Simulation summary

At the PBEsol level, rock-salt RbH [Fm-3m] shows an atomic volume of 26.0 Å^3/atom. As measured, it has a volume of 27.50 Å³/atom (diffraction).
At the r2SCAN+rVV10 level, a 2D sheet of BiSbTe3 [R3m] (2 monolayers) (remark: doubtful) shows a valence band maximum below the vacuum level of 5.00 eV.
According to LDA, 1T-TaS2 [P-3m1] (remark: doubtful: it includes the strain energy of another functional's geometry) has a ΔH_f of -1.21 eV/atom. When TaS2 (hexagonal) is measured, the formation enthalpy is -354 kJ/mol, or -1.223 eV/atom (298 K).
At the PBE+D3(BJ) level, InGa3Se3S [P3m1] shows a cell parameter a of 3.789 Å and a c of 15.91 Å.
At the PBE+D3(BJ) level, a 2D sheet of NbS2 [P63mc] (1L) shows a mean nearest-neighbor separation of 2.471 Å, a thickness excluding van der Waals radii of 3.099 Å and a cell parameter a of 3.335 Å.
According to PET-OMAD-S (machine-learned potential), a (110) slab of Cl3Cs2Li [Cmcm] (8.4 Å thick film) has a surface formation energy of 0.18 J m⁻².
According to PBE, a (001) slab of TaW2 [Fmmm] (20.3 Å thick film) has a WF of 4.90 eV.
At the PBEsol level, a (0001) slab of ω-Zr [P6/mmm] (5.2 Å thick film) shows a near-Fermi-level density of states (DOS, window half-width ≈ 0.2 eV) of 1.452 states/eV per atom.
At the GFN1-xTB (tight binding) level, Mo2NbS8W [Pmm2] shows a near-Fermi-level density of states (DOS, window half-width ≈ 0.4 eV) of 0.317 states/eV per atom.
At the HSE06 level, a (110) slab of HLi [Fm-3m] (5.6 Å thick film) shows a conduction band minimum below the vacuum level of 0.93 eV.
At the PET-OMat-S (machine-learned potential) level, Pt3Ru [Pm-3m] shows an atomic volume of 15.2 Å^3/atom.
At the LAK level, rock-salt HK (remark: doubtful: it includes the strain energy of another functional's geometry) shows a ΔH_f of -0.33 eV/atom. As measured, it has a formation enthalpy of -13.6 kcal/mol, or -0.295 eV/atom (298 K).
According to MACE-MPA-0+D3(BJ) (machine-learned potential), an Al_{Mn} center in a sheet of Bi2MnTe4 (1 of 4 replaced) has a substitution energy E_sub of -0.37 eV.
According to PET-OMat-S (machine-learned potential), AsBrCd2 [P3m1] has an atomic volume of 33.2 Å^3/atom.
At the PBE level, cubic double perovskite CrO6ReSr2 (remark: doubtful) shows a magnetic moment per atom of 0.10 Bohr magnetons per atom. In experiments on CrO6ReSr2 (Fm-3m), the saturation moment per atom is 0.129 μB (film, magnetometry).
At the PW91 level, A15 Nb3Ge [Pm-3n] (remark: doubtful) shows a near-Fermi-level density of states (DOS, window half-width ≈ 0.4 eV) of 1.025 states/eV per atom.
According to WC, InN4Y3 [Pmmm] has a ΔH_f of -1.35 eV/atom.
According to PBE, a (100) slab of alpha-PdTi (11.5 Å thick film) has a surface formation energy of 1.73 J m⁻².
At the LDA level, a (11-20) slab of B2CS [R3m] (8.7 Å thick film) shows a calculated band gap E_g of 0.57 eV.
At the PBE+D4 level, the (110) surface of AlN [Fm-3m] (12.9 Å film) shows a conduction band minimum below the vacuum level of 3.47 eV. As measured, AlN (P63mc) has an electron affinity of 1.9 eV.
According to PBE, a V_{Cu}^0 center in cuprite Cu2O (supercell size: 24 atoms, chemical potential limit: O-rich) (remark: doubtful: it includes the strain energy of another functional's geometry) has an E_form of -0.65 eV.
At the HSEsol level, berndtite (S2Sn) [P-3m1] shows a calculated band gap E_g of 1.96 eV. As measured, S2Sn (P-3m1) has a band gap of 2.3 eV (hexagonal).
At the PBE level, Cu2LaSi2 [I4/mmm] shows a near-Fermi-level density of states (DOS, window half-width ≈ 0.2 eV) of 0.278 states/eV per atom.
According to EAM (force field), FeNiPt [P3m1] has an elastic tensor component C44 of 44.55 GPa, a Hill-averaged Poisson ratio of 0.372, a speed of sound (longitudinal, polycrystalline) of 4.067 km s⁻¹, a speed of sound (shear waves, polycrystal) of 1.836 km s⁻¹ and a Debye temperature derived from elastic moduli of 268.2 K.
At the PET-OMAD-S (machine-learned potential) level, a (010) slab of ordered Hf0.5Ti0.5Si [P21/m] (5.5 Å thick film) shows a surface formation energy of 2.05 J m⁻².
According to PET-OMat-S (machine-learned potential), CdZnSe2 [Pmc21] has a ΔH_f of -0.66 eV/atom.
According to r²SCAN, a 2D sheet of FeSe (remark: doubtful) has a WF of 4.45 eV.
According to HSE06@PBE, ordered LiCl0.75Br0.25 [C2/m] has a calculated band gap E_g of 6.79 eV.
At the r²SCAN level, a Zr_{i}^0 center in Ca2HfS6Zr [R3] (30-atom supercell, elemental reference states) (remark: doubtful: it includes the strain energy of another functional's geometry) shows an E_form of -1.10 eV.
According to PBE, FeMnNi2 [P4/mmm] has a compression modulus of 154 GPa.
At the r²SCAN level, Zn2STe [P3m1] shows an atomic volume of 24.0 Å^3/atom.
According to PBE+D3(BJ), a (11-20) slab of BLiSe2 [P3m1] (8.8 Å thick film) has a conduction band minimum below the vacuum level of 3.16 eV.